Si3C in P-4m2, +3.6% biaxial (001) strain at constant perpendicular cell length by GFN1-xTB (tight binding) => DOS near EF (about ±0.2 eV) 0.103 states/eV per atom, E_strain 34.84 meV/atom, ⟨σ∥⟩ (tension positive) 9.012 GPa
ScPb2NbO6 in Amm2 by WC (remark: doubtful: it includes the strain energy of another functional's geometry) => formation energy from the elements -2.35 eV/atom
BN in F-43m, uniaxial strain ε = -1.5% along [111] by PBE+D4 => mean atomic volume 5.8 Å3/atom [measured: unstrained BN (F-43m): volume = 5.91 Å³/atom (diffraction)]
perovskite TlMnF3, uniaxial strain ε = +2.25% along [001] by PBEsol+U => net magnetization 0.00 μB per atom
B5NP4 in Cm by PBE+D3(BJ) => hole eff. mass (directional harmonic avg.) 0.299 m₀
Mo3Ga in Pm-3n, fixed Mn3Ga cell by WC => DOS near EF (about ±0.2 eV) 0.243 states/eV per atom
GaS, ultrathin sheet, biaxial in-plane strain ε = -1.2% by RPBE (remark: without LO-TO splitting) => highest-frequency Γ mode without LO–TO splitting 357 cm-1
wurtzite AlN by HSE06@PBE => calculated Eg 5.54 eV [measured: band gap = 6.02 eV (298 K, direct)]
alpha-Mg3Bi2 in P-3m1 by PBE+D3 => formation energy from the elements -0.25 eV/atom [measured: formation enthalpy = -36.5 kcal/mol]
MgCdZn2O4 in P3m1, +0.75% biaxial strain parallel to (11-20) by GGA-PBE => E_strain 0.545 meV/atom, ⟨σ∥⟩ (tension positive) 1.286 GPa
Hf3SiNb2N6 in P-3m1, +1.5% uniaxial strain along [11-20] by PET-OMat-S (machine-learned potential) => E_strain 1.305 meV/atom, applied uniaxial stress (σ > 0 for tension) 2.379 GPa
SnGeSb4Te8 in R-3m by rVV10 => arithmetic mean of the Voigt and Reuss shear moduli 22.33 GPa, E_VRH 55.50 GPa, second-order elastic constant C11 74.06 GPa, second-order elastic constant C12 18.51 GPa, second-order elastic constant C13 24.60 GPa